Computed values

* CuAu-I-type MnPd: DFT (r2SCAN) average volume per atom 15 Å³ per atom [experimental value: volume 14.84 Å³/atom (diffraction)]
* C6H8N2O2 in P21/c, under biaxial strain of -2% in the (010) plane: HSE06+D3 a-axis length 4.009 Å, b 8.947 Å, lattice constant c 8.609 Å, volumetric mass density 1.546 g/cm3, ⟨dNN⟩ 1.161 Å, shortest O–neighbor distance in the first coordination shell 1.286 Å [experimental value: C6H8N2O2 (P21/c): a = 3.997, b = 8.918, c = 8.925 Å (single crystal, 173 K, single-crystal X-ray diffraction, on the paper's own axes)]